We ran DFT (LDA) on NaMgP in P6_3mc and found that its mean atomic volume is 23.5 A^3/atom.
When CoNi3GeSi3 in Pm is calculated with GFN1-xTB (tight binding) (remark: doubtful: it relaxed to a cell whose proportions differ from the given one's by over 8%), the mean atomic volume is 13.2 A^3/atom.
When LiSbO2 in R-3m is calculated with DFT-PBE, the mean atomic volume is 12.9 A^3/atom.
We ran DFT-PBEsol on LiBiTi2O6 in R3 and found that its mean atomic volume is 11.3 A^3/atom.
We ran MACE-MPA-0+D3(BJ) (machine-learned potential) on monoclinic Li2ZrO3 in C2/c and found that its mean atomic volume is 10.1 A^3/atom.
We ran PET-OMat-S (machine-learned potential) on Rh4SiAs in R-3m and found that its mean atomic volume is 15.2 A^3/atom.
We ran DFT-PBE on HfSnO4 in R-3m and found that its mean atomic volume is 11.1 A^3/atom.
We ran DFT-PBEsol on Ni2InSb in P21 (at 3 GPa) and found that its mean atomic volume is 15.6 A^3/atom.
We ran DFT-PBE on β-MoSi2 in P6222 and found that its mean atomic volume is 13.6 A^3/atom. In the lab, MoSi2 (I4/mmm) shows a volume of 13.42 Å³/atom (diffraction).
We ran PET-MAD-S 1.6 (machine-learned potential) on hexagonal WC and found that its mean atomic volume is 10.5 A^3/atom. Experimentally, WC (P-6m2) has a volume of 10.38 Å³/atom (diffraction).
We ran DFT-PBE on W3MoO12 in Pmmm and found that its mean atomic volume is 14.0 A^3/atom.
We ran DFT (LDA) on AuGaO2 in P4mm and found that its mean atomic volume is 12.2 A^3/atom.
When PbGeSi14 in P-4m2 is calculated with GFN1-xTB (tight binding), the mean atomic volume is 23.1 A^3/atom.
We ran DFT-PBEsol on Cd2Zn6S5Se3 in P3m1 (+1.5% biaxial strain in the (11-20) plane) and found that its mean atomic volume is 22.1 A^3/atom.
When Sr2TiRuO6 in P4/mmm (+3% biaxial strain in the (001) plane) is calculated with PET-OMat-S (machine-learned potential), the mean atomic volume is 12.8 A^3/atom.
When CdHgTe2 in P4/mmm is calculated with DFT-PBEsol, the mean atomic volume is 26.9 A^3/atom.
When AuBiH4 in Cmmm (at 1.5 GPa) is calculated with PBE+D3(BJ) (remark: doubtful), the mean atomic volume is 12.1 A^3/atom.
We ran DFT-PBEsol on SnGe in C2/m and found that its mean atomic volume is 22.6 A^3/atom.
When Pb2ZrTiO6 in P4/mmm (at 6 GPa) is calculated with DFT (LDA), the mean atomic volume is 12.5 A^3/atom.
When BePdF6 in R-3 (-1.2% biaxial strain in the (0001) plane) is calculated with DFT-PBE, the mean atomic volume is 10.5 A^3/atom.
When Ga2PAs in Cm is calculated with DFT-PBEsol, the mean atomic volume is 21.3 A^3/atom.
When NbAl in Cmmm is calculated with PET-OMAD-S (machine-learned potential), the mean atomic volume is 16.4 A^3/atom.
We ran DFT-PBE on Li2TaNbO6 in R3 (+0.75% biaxial strain in the (0001) plane) and found that its mean atomic volume is 11.6 A^3/atom.
When VWO5 in I4mm is calculated with CHGNet 0.3.0 (machine-learned potential), the mean atomic volume is 17.4 A^3/atom.
We ran Tersoff (force field) on CSi3 in P3m1 (-1.2% biaxial strain in the (0001) plane) and found that its mean atomic volume is 14.4 A^3/atom.
When RbNiHfO4 in Imm2 is calculated with PBE+U, the mean atomic volume is 20.2 A^3/atom.
When Sr2HfTiO6 in I4/m is calculated with DFT-PBEsol, the mean atomic volume is 12.6 A^3/atom.
We ran DFT-PBEsol on Ti5C2N3 in R-3m and found that its mean atomic volume is 9.5 A^3/atom.
We ran DFT-PBEsol on Sc4AlN5 in Immm and found that its mean atomic volume is 10.6 A^3/atom.
We ran CHGNet 0.3.0 (machine-learned potential) on HfZrO4 in P-4m2 and found that its mean atomic volume is 11.5 A^3/atom.
When GaAl2PAs2 in Imm2 is calculated with DFT-PBE, the mean atomic volume is 22.6 A^3/atom.
When Ga4AsP3 in P-43m is calculated with PET-MAD-S 1.6 (machine-learned potential), the mean atomic volume is 20.8 A^3/atom.